Simulation summary

- monoclinic lutetium sesquioxide (space group C2/m): r2SCAN+rVV10 volume 13 Å³/atom; vs experiment: Lu2O3 (I213): volume = 13.94 Å³/atom (diffraction)
- 3R-tantalum carbosulfide (space group R$\bar{3}$m): r2SCAN+D3 volume 16 Å³/atom
- La$_{2}$FeScO$_{6}$ (space group R$\bar{3}$): r2SCAN+U volume 13 Å³/atom
- Ni2BH (space group I4/mcm): DFT (r2SCAN) volume 7 Å³/atom
- caesium calcium iodide (CsCaI$_{3}$) (space group P6$_{3}$/mmc): r2SCAN+rVV10 volume 45 Å³/atom
- Ag$_{5}$Pb$_{2}$O$_{6}$ (space group P$\bar{1}$): DFT (r2SCAN) volume 16 Å³/atom; vs experiment: Ag5Pb2O6 (P-31m): volume = 15.03 Å³/atom (diffraction)
- Li$_{5}$CuS$_{3}$ (space group I$\bar{4}$m2): DFT (r2SCAN) volume 15 Å³/atom
- ZnIn$_{2}$SnN$_{4}$ (space group Pm): DFT (r2SCAN) volume 15 Å³/atom
- KNi$_{6}$N$_{2}$ (space group Fd$\bar{3}$m): r2SCAN+rVV10 volume 13 Å³/atom
- KBa$_{2}$MnTe$_{4}$Br (space group I4/mcm): DFT-PBE volume 38 Å³/atom
- KIrPtSb2 (space group P4/nmm): DFT (r2SCAN) volume 26 Å³/atom
- LiScSn (space group F$\bar{4}$3m): DFT-PBE volume 21 Å³/atom
- KSi$_{3}$O$_{5}$N (space group P2$_{1}$): DFT (r2SCAN) volume 14 Å³/atom
- Th3NbInSn4 (space group Cmcm): DFT-PBEsol volume 26 Å³/atom
- La2NbSiN5 (space group Cc): DFT (r2SCAN) volume 14 Å³/atom
- hafnium fluoride (HfF$_{4}$) (space group Pnma): DFT-PBE volume 13 Å³/atom; vs experiment: HfF4 (C2/c): volume = 11.89 Å³/atom (diffraction)